Computed values

PBEsol run on Ga2AlAs3 in P3m1, +2.4% biaxial strain in the (0001) plane finished: lowest zone-center optical phonon frequency (negative if imaginary) = 54.58 cm^-1
PET-OMat-S+D3(BJ) (machine-learned potential) run on ZrSiC2 in P3m1 finished: lowest zone-center optical phonon frequency (negative if imaginary) = 37.01 cm^-1
LDA run on SnSiO4 in F-43m finished: lowest zone-center optical phonon frequency (negative if imaginary) = -140.6 cm^-1
PBE run on CuPt-ordered In2PAs, biaxially strained by +3% in the (0001) plane finished: lowest zone-center optical phonon frequency (negative if imaginary) = 48.25 cm^-1
Tersoff (force field) run on GeSi5 in Imm2, No. 44, external pressure of 6 GPa finished: lowest zone-center optical phonon frequency (negative if imaginary) = 167.6 cm^-1
MACE-MPA-0 (machine-learned potential) run on CdCu2O3 in I-4m2 (remark: doubtful: it relaxed to a cell whose proportions differ from the given one's by over 8%) finished: lowest zone-center optical phonon frequency (negative if imaginary) = 80.07 cm^-1
PBE+D3(BJ) run on ZrSSe in P3m1, No. 156, constrained to the SnSSe lattice finished: lowest zone-center optical phonon frequency (negative if imaginary) = 112.9 cm^-1
MACE-MPA-0 (machine-learned potential) run on SnPbAu2O4 in P-3m1, No. 164 finished: lowest zone-center optical phonon frequency (negative if imaginary) = 30.47 cm^-1
SevenNet-l3i5 (machine-learned potential) run on Ni4GeSi3 in R3, No. 146 finished: lowest zone-center optical phonon frequency (negative if imaginary) = 101.2 cm^-1
CHGNet 0.3.0 (machine-learned potential) run on Li2SnMoO6 in R3 finished: lowest zone-center optical phonon frequency (negative if imaginary) = 83.21 cm^-1
PBE run on carbon, atomically thin sheet, +1.2% in-plane uniaxial strain perpendicular to the shortest lattice vector finished: lowest zone-center optical phonon frequency (negative if imaginary) = 870.8 cm^-1
PET-OMat-S+D3(BJ) (machine-learned potential) run on NbTaP2 in Pc, No. 7, biaxially strained by +2% in the (001) plane finished: lowest zone-center optical phonon frequency (negative if imaginary) = 128.0 cm^-1
PBEsol run on AlGaIn2O6 in P-6m2, No. 187, biaxially strained by +1.2% in the (0001) plane finished: lowest zone-center optical phonon frequency (negative if imaginary) = 87.82 cm^-1, orientationally averaged electronic relative permittivity ε_r,∞ = 4.282, n_∞ (orientational average) = 2.069, extraordinary minus ordinary refractive index = -0.023
SevenNet-l3i5 (machine-learned potential) run on MgHgSe2 in P3m1, No. 156, external pressure of 1 GPa finished: lowest zone-center optical phonon frequency (negative if imaginary) = 36.61 cm^-1
PET-MAD-S 1.6 (machine-learned potential) run on AlIn2N2As in Imm2, No. 44 finished: lowest zone-center optical phonon frequency (negative if imaginary) = 96.76 cm^-1
PBEsol run on PdTh2 in I4/mcm, No. 140, constrained to the Th2Cu lattice finished: lowest zone-center optical phonon frequency (negative if imaginary) = 67.49 cm^-1
PBE run on Ge4TeSe3 in R3m finished: lowest zone-center optical phonon frequency (negative if imaginary) = 57.28 cm^-1
PBE run on hexagonal lanthanum oxide finished: lowest zone-center optical phonon frequency (negative if imaginary) = 97.67 cm^-1, orientationally averaged electronic relative permittivity ε_r,∞ = 4.754 [lab value: electronic permittivity 4 (refractive index squared)]
PBEsol run on rutile germanium dioxide in P42/mnm, No. 136, -3.6% strain applied along the [001] axis finished: lowest zone-center optical phonon frequency (negative if imaginary) = 138.6 cm^-1, orientationally averaged electronic relative permittivity ε_r,∞ = 4.246, n_∞ (orientational average) = 2.061 [lab value: unstrained GeO2 (P42/mnm): electronic permittivity 4.1 (in the basal plane); unstrained GeO2 (tetragonal, rutile, P42/mnm): refractive index 2.05]
PBE run on Cr3Si-type Nb3Sb finished: lowest zone-center optical phonon frequency (negative if imaginary) = 100.0 cm^-1
PBEsol run on GaIn2As3 in P3m1, No. 156 finished: lowest zone-center optical phonon frequency (negative if imaginary) = 38.59 cm^-1
SevenNet-l3i5 (machine-learned potential) run on Pd2GeSi in P21, No. 4 (remark: doubtful: it relaxed to a cell whose proportions differ from the given one's by over 8%) finished: lowest zone-center optical phonon frequency (negative if imaginary) = 56.63 cm^-1
r2SCAN run on ZnMgSi2O6 in R3, No. 146 finished: lowest zone-center optical phonon frequency (negative if imaginary) = 158.2 cm^-1
PET-OMat-S (machine-learned potential) run on HZO in P-4m2, No. 115, biaxially strained by +0.75% in the (001) plane finished: lowest zone-center optical phonon frequency (negative if imaginary) = 58.67 cm^-1
Stillinger-Weber (force field) run on HgCdS2 in P3m1, No. 156, under uniaxial strain of +2% in the [0001] direction, other dimensions fixed finished: lowest zone-center optical phonon frequency (negative if imaginary) = 73.76 cm^-1
PET-OMAD-S (machine-learned potential) run on MoHfNa2O6 in R3, No. 146 finished: lowest zone-center optical phonon frequency (negative if imaginary) = 71.87 cm^-1
PBE run on SnGeS2 in P4/mmm, No. 123 finished: lowest zone-center optical phonon frequency (negative if imaginary) = -167.1 cm^-1
r²SCAN+rVV10 run on Al4Se3S in P3m1, No. 156 finished: lowest zone-center optical phonon frequency (negative if imaginary) = 23.57 cm^-1
PBEsol+D3 run on Sn3N4 in I-43d finished: lowest zone-center optical phonon frequency (negative if imaginary) = 63.47 cm^-1
Stillinger-Weber (force field) run on Zn5HgSe3Te3 in P3m1, No. 156 finished: lowest zone-center optical phonon frequency (negative if imaginary) = 27.15 cm^-1
PBE run on niobium nitride in I41md, No. 109 finished: lowest zone-center optical phonon frequency (negative if imaginary) = 215.2 cm^-1
PET-OMat-S (machine-learned potential) run on Pt4NiCo3 in Im-3m, No. 229 finished: lowest zone-center optical phonon frequency (negative if imaginary) = -107.6 cm^-1